{"formula": "Al₂I₂P₂Zn", "sg": "R3m", "case": "under 2 GPa pressure", "xc": "rVV10", "volume per atom [Å^3/atom]": 25.9}
{"formula": "pyrochlore-type In₂O₇Si₂", "case": "under 6 GPa pressure", "xc": "PBEsol", "volume per atom [Å^3/atom]": 9.4, "experiment": "In2O7Si2 (C2/m) at ambient pressure: volume = 11.89 Å³/atom (300 K, diffraction)"}
{"formula": "Ca₃NSb", "sg": "Pm3̄m", "case": "[110] axis strained uniaxially by -1%", "xc": "PET-OMat-S (machine-learned potential)", "volume per atom [Å^3/atom]": 23.0, "experiment": "unstrained Ca3NSb (Pm-3m): volume = 22.87 Å³/atom (diffraction)"}
{"formula": "yttrium scandium indium nitride (YSc₂In₂N₅)", "sg": "Imm2", "case": "+2% (001) biaxial strain", "xc": "LDA", "volume per atom [Å^3/atom]": 12.4}
{"formula": "thallium manganese oxide (Tl₅MnO₄)", "sg": "Pmn2₁", "xc": "PBE+U", "volume per atom [Å^3/atom]": 26.1}
{"formula": "scandium aluminum nitride (Sc₂AlN₃)", "sg": "Immm", "xc": "PET-OMat-S (machine-learned potential)", "volume per atom [Å^3/atom]": 10.6}
{"formula": "ordered W₀.₂Mo₀.₈", "sg": "Fmmm", "case": "+1% (001) biaxial strain", "xc": "EAM (force field)", "volume per atom [Å^3/atom]": 15.9}
{"formula": "Ta2AlN3", "sg": "Immm", "case": "at 8 GPa", "xc": "PBEsol", "volume per atom [Å^3/atom]": 9.6}
{"formula": "theta-Al₂O₃", "sg": "C2/m", "xc": "rigid-ion Morse (force field)", "volume per atom [Å^3/atom]": 8.9, "experiment": "volume = 9.37 Å³/atom (diffraction)"}
{"formula": "MoBr3", "sg": "P63/mcm", "case": "+1.6% biaxial strain in the (10-10) plane", "xc": "PBE+D3(BJ)", "volume per atom [Å^3/atom]": 28.7, "experiment": "unstrained MoBr3 (Pmmn): volume = 28.53 Å³/atom (diffraction)"}
{"formula": "C₂HfSi", "sg": "P6₃mc", "xc": "optB86b-vdW", "volume per atom [Å^3/atom]": 13.1}
{"formula": "CoZnTe2", "sg": "P-4m2", "xc": "PBEsol", "volume per atom [Å^3/atom]": 25.5}
{"formula": "AlCN₃Nb₃", "sg": "Pmm2", "xc": "PBE", "volume per atom [Å^3/atom]": 10.5}
{"formula": "ordered Cd₀.₈Zn₀.₂Se", "sg": "I4̄m2", "case": "[001] axis strained uniaxially by +0.8%", "xc": "PET-OMat-S (machine-learned potential)", "volume per atom [Å^3/atom]": 28.6}
{"formula": "SiC", "sg": "P63/mmc", "xc": "GFN1-xTB (tight binding)", "volume per atom [Å^3/atom]": 9.6, "experiment": "SiC (R3m): volume = 10.33 Å³/atom (diffraction)"}
{"formula": "zirconium platinum selenide (ZrPt₃Se₈)", "sg": "P2/m", "case": "+0.8% (001) biaxial strain", "xc": "PBE+D3(BJ)", "volume per atom [Å^3/atom]": 21.5}
{"formula": "Cu6SnGe", "sg": "Pmm2", "xc": "PBEsol", "volume per atom [Å^3/atom]": 13.1}
{"formula": "Fe2Co3Ni3", "sg": "P-4m2", "xc": "PET-OMat-S (machine-learned potential)", "volume per atom [Å^3/atom]": 11.0}
{"formula": "InGaAl2O6", "sg": "Cm", "case": "-3% biaxial strain in the (010) plane", "xc": "SevenNet-0 (machine-learned potential)", "volume per atom [Å^3/atom]": 10.9}
{"formula": "SSb₂SeTe", "sg": "R3m", "xc": "PBE+D3(BJ)", "volume per atom [Å^3/atom]": 26.8}
{"formula": "Ga₂Pb intermetallic", "sg": "Fd3̄m", "xc": "PET-OMat-S (machine-learned potential)", "volume per atom [Å^3/atom]": 23.9}
{"formula": "CSi₄", "sg": "R3̄m", "xc": "GFN1-xTB (tight binding)", "volume per atom [Å^3/atom]": 17.5}
{"formula": "InSbSeTe2", "sg": "Cm", "xc": "PET-MAD-S 1.6+D3(BJ) (machine-learned potential)", "volume per atom [Å^3/atom]": 30.2}
{"formula": "CdCl2-type I₂Ni", "sg": "R3̄m", "xc": "LDA", "volume per atom [Å^3/atom]": 25.0}